First-principles data

When W (Im-3m) is measured, the bulk modulus is 323 GPa (bcc). Calculations on W in Im-3m with PBE yield a bulk modulus B of 305 GPa. As measured, Ba2H6CoO6 (P21/c) has a = 6.085 Å (298 K, diffraction, on the paper's own axes). Calculations on Ba2H6CoO6 in P21/c (+3.6% isotropic strain within the (010) plane) with PBE yield a cell length a of 6.189 Å, a b-axis length of 6.282 Å, a cell length c of 10.67 Å, a ρ of 4.220 g cm⁻³, a mean nearest-neighbor separation of 1.274 Å and a minimum distance from Co to its nearest neighbors of 2.039 Å.